First-principles data

We ran DFT (PBEsol) on NaCu2VSe4 [P-42m, #111] and found that its ΔEf is -0.6 eV per atom.
We ran GLLB-SC on gamma-Ge3N4 [Fd-3m] (+1% uniaxial strain along [001]) and found that its theoretical minimum direct energy gap is 3.667 eV.
When ZrRuTe [F-43m, #216] ([111] axis strained uniaxially by +0.8%) is calculated with DFT (PBEsol), the theoretical minimum direct energy gap is 1.084 eV.
We ran DFT (r2SCAN) on MgY2Cu [P4mm] and found that its mean atomic volume is 24 Å³ per atom.
We ran r2SCAN+rVV10 on InGaAs2 [Cm, #8] (-0.75% biaxial strain parallel to (001)) and found that its mean atomic volume is 25 Å³ per atom.
We ran r2SCAN+D3(BJ)-ATM on CuAu-ordered CuAlSe2 [P-4m2] and found that its ΔE (vs. I-42d phase) is 99.72 meV atom⁻¹.
When Cu2VTe4 [P-42m] is calculated with r2SCAN+D3(BJ), the theoretical band gap is 0.0 eV.
When Pb4Se2STe [Pm, #6] is calculated with DFT (LDA), the mean atomic volume is 34 Å³ per atom.
When AgTlSe [Pnma, #62] (-0.8% biaxial strain parallel to (010)) is calculated with hybrid DFT (HSE06), the theoretical band gap is 1.1 eV.
When InAlMo2O8 [P-3m1, #164] (+0.5% biaxial strain parallel to (0001)) is calculated with DFT (r2SCAN), the mean atomic volume is 16 Å³ per atom.
When W4Ru3 [R3m, #160] is calculated with DFT (r2SCAN), the mean atomic volume is 15 Å³ per atom.
We ran LAK on AuSn2Sb [R-3m, #166] and found that its ΔEf is 0.1 eV per atom.
We ran DFT (PBEsol) on B3PAsSb [P3m1, #156] (at 2 GPa) and found that its mean atomic volume is 14 Å³ per atom.
When Mn2AlB2 MAB phase (+3% biaxial strain parallel to (001)) is calculated with r2SCAN+rVV10, the net magnetization is 0.3 μ_B/atom.
When cubic MgTi2O4 (+2% biaxial strain parallel to (110)) is calculated with TM, the N(E) within ~0.4 eV of EF is 0.616 states/eV per atom, the strain energy per atom is 6.214 meV atom⁻¹ and the average in-plane stress (tensile positive) is 4.927 GPa.
When CdPdNiIn [F-43m, #216] is calculated with DFT (PBEsol) (remark: without LO-TO splitting), the highest phonon wavenumber at q = 0 (without LO–TO splitting) is 175 1/cm.
When trigonal Se is calculated with rev-vdW-DF2 (remark: doubtful: two programs disagree under rev-vdW-DF2), the theoretical band gap is 0.6 eV. Experimentally, it has a band gap of 1.85 eV (300 K).
When NbIrSn [F-43m] is calculated with PBEsol on HSE06 bands+SOC, the directionally averaged electron mobility at room temperature is 507.9 cm2/V·s and the orientation-averaged mobility of holes at room temperature is 87.88 cm2/V·s.
When LaAg5F8 [I-4m2, #119] is calculated with hybrid DFT (HSE06), the theoretical minimum direct energy gap is 3.021 eV.
We ran PET-OMAD-S (machine-learned potential) on Mg6Ga2N [Fm-3m, #225] and found that its G_Hill is 31.50 GPa, its isotropic Young's modulus in the Voigt–Reuss–Hill (VRH) scheme is 79.27 GPa, its C11 is 85.68 GPa, its C12 is 39.06 GPa, its C44 is 38.55 GPa and its Poisson's ratio νH in the Hill approximation is 0.258.
When W3MoC4 [P-6m2] is calculated with PET-OMat-S (machine-learned potential), the C44 is 240.6 GPa, the Poisson's ratio νH in the Hill approximation is 0.219, the speed of sound (longitudinal, polycrystalline) is 7.193 km s⁻¹, the shear sound speed (polycrystalline) is 4.316 km s⁻¹ and the Debye temperature from elastic constants is 648.5 K.
When orthorhombic V2O5 [Pmmn, #59] is calculated with MACE-MPA-0+D3(BJ) (machine-learned potential), the mean atomic volume is 13 Å³ per atom. Experiment gives it a volume of 12.91 Å³/atom (diffraction).
When In4GaN4Sb [R3m] is calculated with SevenNet-l3i5 (machine-learned potential), the lowest Γ-point phonon frequency excluding acoustic modes (imaginary reported as negative) is 17.44 1/cm.
We ran WC on NbPO5 [P4/nmm] (-0.8% biaxial strain in the (100) plane) and found that its theoretical minimum direct energy gap is 3.514 eV.
When Ba6GeO8 [Fm-3m, #225] is calculated with DFT (r2SCAN), the theoretical minimum direct energy gap is 1.134 eV.
When V3Zn6Al2Ga [C2/m, #12] (-2.25% biaxial strain in (001), no Poisson relaxation) is calculated with DFT (r2SCAN), the mean nearest-neighbour (NN) spacing is 2.599 angstrom, the shortest Al nearest-neighbour distance is 2.602 angstrom and the longest Al bond length in the first coordination shell is 2.677 angstrom.
When Cs2AgAuTiS4 [C222, #21] (at 1.5 GPa) is calculated with DFT (r2SCAN), the cell parameter a is 5.878 angstrom, the length of lattice vector b is 13.61 angstrom, the unit cell dimension c is 5.987 angstrom, the calculated density is 5.179 g/cm3, the mean nearest-neighbour (NN) spacing is 2.603 angstrom and the shortest Ag nearest-neighbour distance is 2.541 angstrom.
We ran PBEsol+DMFT on LaYMn2Ru2P4 [C222, #21] and found that its maximum long-time d-shell magnetic moment in the paramagnetic phase is 0.393 μB, its largest instantaneous d-shell magnetic moment is 1.939 μB and its quasi-particle mass in units of the bare band mass is 1.293.
We ran DFT (PBEsol) on Y6InBiC2 [Fm-3m, #225] and found that its bulk modulus B is 85 GPa.
When KAuBr2 [P6_3/mmc, #194] (in the unit cell of KAuCl2) is calculated with AM05, the theoretical minimum direct energy gap is 3.337 eV.
We ran hybrid DFT (HSE06) on Sr2AlVO6 [Fm-3m, #225] (remark: doubtful) and found that its electron effective mass is 1.26 m₀.
We ran MACE-MPA-0 (machine-learned potential) on AlB2 [P6/mmm, #191] and found that its mean atomic volume is 8 Å³ per atom.